Computed values

| formula | symmetry | system | measured | functional | remark | result |
|---|---|---|---|---|---|---|
| rhombohedral Mo₂O₃ | R3̄c | +0.5% strain applied along the [112̄0] axis | - | DFT-HSE06 | - | N(E) within ~0.2 eV of EF 0.107 states/eV per atom |
| ZnGa2SnN4 | I-42m | - | - | PET-OMat-S (machine-learned potential) | - | elastic constant C44 117.9 GPa; ν_VRH 0.258; polycrystalline P-wave velocity 6.476 km s⁻¹; shear sound speed (polycrystalline) 3.696 km s⁻¹; elastic Debye temperature θD 522.7 K |
| Cu2SiS3 | Cmc21 | - | Cu2SiS3 (Cc): band gap 2.56 eV (powder) | DFT (LDA) | - | calculated min. direct gap 1.422 eV |
| rhombohedral Ba₂Mg₃Al | R3̄m | - | - | SevenNet-0 (machine-learned potential) | without LO-TO splitting | maximum zone-center phonon frequency (no LO-TO splitting) 166 cm^-1 |
| tetragonal Zr₂Ta₂Cu | I4/mmm | - | - | DFT-PBEsol | - | resistivity ρ at 300 K 38.3 micro-ohm cm |
| InGa2BAs3P | Cm | - | - | DFT-HSE06 | - | volume 21.0 A^3/atom |
| MgBeZn4Se2Te4 | Cm | - | - | AM05 | - | volume 25.9 A^3/atom |
| orthorhombic ordered Ba₀.₇₅Sr₀.₂₅HfO₃ | Amm2 | under biaxial strain of +2.4% in the (001) plane | - | DFT-r2SCAN | - | E_strained − E_unstrained 16.05 meV/atom; mean in-plane stress (negative in compression) 7.299 GPa |
| MnTe2 | P63/mmc | - | MnTe2 (Pa-3): formation enthalpy -30 kcal/mol (298 K) | DFT-HSE06 | not the ground state; doubtful: it includes the strain energy of another functional's geometry | E_f -0.26 eV atom⁻¹ |
| monoclinic AgRbBi₂S₄ | C2 | - | - | DFT-PBEsol | - | effective mass of electrons 0.29 m0 |
| LiZnBO3 | P-1 | - | - | MACE-MPA-0+D3(BJ) (machine-learned potential) | - | E_f -2.23 eV atom⁻¹ |
| rhombohedral ordered In₀.₅Ga₀.₅N | R3̄m | under biaxial strain of +0.8% in the (101̄0) plane | - | LAK | - | E_strained − E_unstrained 1.278 meV/atom; mean in-plane stress (negative in compression) 2.452 GPa |
| Mg3Zn2S3Se2 | R3m | - | - | DFT (LDA) | - | effective mass of electrons 0.15 m0 |
| tetragonal ScRuCo₂C | P4/mmm | under biaxial strain of +2% in the (001) plane | - | DFT-PBEsol | - | volume 11.9 A^3/atom |
| orthorhombic ZnGeN2 | Pna21 | +1.5% biaxial strain in the (001) plane | unstrained ZnGeN2 (Pna21): band gap 3.4 eV (photoluminescence) | SOGGA11 | - | calculated VBM–CBM gap 1.99 eV |
| cubic FrNbN₂ | Fd3̄m | - | - | PET-MAD-S 1.6 (machine-learned potential) | - | softest optical mode frequency at q = 0 (negative if unstable) -180.0 cm^-1 |